First-principles data

Sn3TeSe5, sheet
functional: PET-MAD-S 1.6 (machine-learned potential)
remark: doubtful: the cell and its end members may not have kept one structure
energy of mixing from SnTe2 and SnSe2 as such sheets: 9.743 meV/atom

CaC2-I (I4/mmm), (110) surface, 13.5 Å film
functional: DFT-r2SCAN
mean distance to the nearest neighbour: 1.695 Å
distance between the film's outermost nuclei: 11.02 Å
shortest distance between two atoms: 1.254 Å

FeB-type hafnium monosilicide, (001) face, 7.8 Å film
functional: DFT-PBEsol
work function: 4.23 eV

N$_{3}$VW$_{2}$ (Amm2), (010) face, 7.1 Å film
functional: r²SCAN+SOC
remark: doubtful: it includes the strain energy of another functional's geometry
surface energy: 2.33 J/m2

ThAs (Fm-3m)
functional: DFT-PBEsol
volume: 26.3 Å³/atom
experiment: volume 26.62 Å³/atom (diffraction)

VNbSe4 (Cmmm), (100) surface, 17.3 Å film
functional: DFT-PBEsol
surface energy: 0.42 J/m2

Ag$_{2}$BaSe$_{4}$Sn (I222), (010) face, 11.6 Å film
functional: HSE06@PBE
ionization energy: 5.97 eV

AlB$_{2}$N$_{3}$ (I$\bar{4}$m2), (100) face, 8.2 Å film
functional: DFT-PBE
surface energy: 1.94 J/m2

Li$_{6}$O$_{4}$Zn (P4$_{2}$/nmc), Ga-for-Zn substitution, 1 in 4
functional: PET-OMat-S (machine-learned potential)
substitution energy: 0.09 eV

C$_{3}$Nb$_{4}$V$_{2}$ (C2/m), W-for-vanadium substitution, 25% W
functional: DFT-PBE
density of states within about 0.4 eV of the Fermi level: 0.530 states/eV per atom

Al$_{6}$AsP$_{2}$Sb$_{3}$ (Pmm2), Cd-for-Al substitution (site 5 of 6), 1 in 24
functional: DFT-PBEsol
remark: doubtful
net spin moment of the cell: 0.091 μB
largest spin moment on one atom: 0.007 μB

F$_{2}$HLa$_{4}$N$_{3}$ (Pm)
functional: PET-MAD-S 1.6 (machine-learned potential)
bulk modulus: 86 GPa

Ni4AgCuIn2 (Pm)
functional: AM05
density of states within about 0.4 eV of the Fermi level: 0.615 states/eV per atom

Rh2CoNi2Al5 (C2/m)
functional: DFT-PBEsol
lattice constant a: 12.05 Å
lattice constant b: 4.160 Å
lattice constant c: 5.054 Å
density: 6.980 g/cm³
mean distance to the nearest neighbour: 2.476 Å
β of the conventional cell: 103.9 °

BiCaFS$_{2}$ (P4/nmm), 2D form, 1 layer
functional: PBE+D3(BJ)
calculated smallest direct gap: 0.791 eV

AgAu$_{2}$Ca$_{3}$PSb$_{2}$ (Pm)
functional: PET-OMat-S (machine-learned potential)
volume: 23.3 Å³/atom

LiMgPdSn-type AlCoFeV, (110) face, 4.0 Å film
functional: DFT-r2SCAN
remark: doubtful
density of states within about 0.2 eV of the Fermi level: 0.828 states/eV per atom
spin polarisation near the Fermi level: -31.65 %
largest spin moment on one atom: 2.189 μB

Al$_{4}$AsB$_{4}$P$_{5}$Sb$_{2}$ (P1)
functional: DFT-PBEsol
mean distance from P to its nearest neighbour: 2.004 Å

NiPt$_{2}$Te$_{3}$, thin film exposing the (100) face, about 8 Å thick (on the ordered crystal's own axes), with S for the outermost Te
functional: DFT-PBEsol
mean distance to the nearest neighbour: 2.430 Å
height between the outermost atoms: 5.498 Å
distance from a replaced site to the nearest atom of the rest of the film: 2.295 Å

ZnCdC2O6 (R-3)
functional: DFT-PBEsol
hole mass (harmonic mean over directions): 1.698 m_e
energy of mixing from CdCO3 and ZnCO3 in the R-3c structure: -0.594 meV/atom

Mo5Se7Te3 (Cm)
functional: PBE+D3(BJ)
volume: 21.0 Å³/atom

γ-TiAl (P4/mmm)
functional: DFT-PBE
density: 3.834 g/cm³
mean distance to the nearest neighbour: 2.821 Å
mean distance from Al to its 12 nearest neighbours: 2.841 Å
mean distance from Ti to its 12 nearest neighbours: 2.841 Å
experiment: TiAl (γ, tetragonal, P4/mmm): density 3.84 g/cm³

ZnCo2S4 (Fd-3m), neutral F interstitial, 28-atom cell
functional: revPBE
remark: doubtful: the moment doesn't fit the electron count, so bands are partly filled on this k-mesh
net spin moment of the cell: 0.819 μB
largest spin moment on one atom: 0.630 μB

AgAu$_{3}$In (P3m1), (11$\bar{2}$0) face, 4.6 Å film
functional: DFT-PBE
remark: doubtful
density of states within about 0.2 eV of the Fermi level: 0.280 states/eV per atom